compound & symmetry & system & method & result & expt. \\
\hline
Sn2LaNaO6 & I-42m & - & r²SCAN & mean electron mass 0.33 m_e & - \\
CdPbSTe & Pmm2 & - & GGA-PBEsol & density 7.494 g/cm³; mean distance to the nearest neighbour 2.937 Å; lattice constant a 4.161 Å; lattice constant b 6.136 Å; lattice constant c 4.160 Å; mean distance from the Cd site to its 6 nearest neighbours 2.984 Å & - \\
ordered Al0.25Ga0.75Sb & P3m1 & 2 GPa & GGA-PBE & change in volume -4.064 % & - \\
Al2SrTe4 & I422 & fixed BaAl2Te4 cell & rev-vdW-DF2 & lowest optical phonon at the zone centre (negative if imaginary) 29.47 cm⁻¹ & - \\
AlIn5P6 & Pm & +0.5% (001) biaxial strain & SevenNet-0 (machine-learned potential) & energy relative to the unstrained cell 0.445 meV/atom; mean in-plane stress, positive in tension 0.556 GPa & - \\
Sn2CdMgO6 & R3 & +0.75% (10-10) biaxial strain & GGA-PBEsol & lattice constant c 14.54 Å; density 6.376 g/cm³; mean distance to the nearest neighbour 2.074 Å; shortest distance from Sn to its first shell of neighbours 2.049 Å; longest distance from Sn to its first shell of neighbours 2.138 Å; strain normal to the (10-10) plane -0.589 % & - \\
L21 SnCo2Ti & - & 1.5 GPa & GGA-PBEsol & mean Fermi velocity 3.003 10⁵ m/s; largest spin moment on one atom 1.020 μB & SnCo2Ti (Fm-3m) at ambient pressure: ordered moment = 1.03 μB (for Co, Moment per Co) \\
GaYInScN4 & P2/m & uniaxial [100] strain of +0.8% & GGA-PBEsol & longest distance from In to its first shell of neighbours 2.435 Å; mean transverse strain -0.158 % & - \\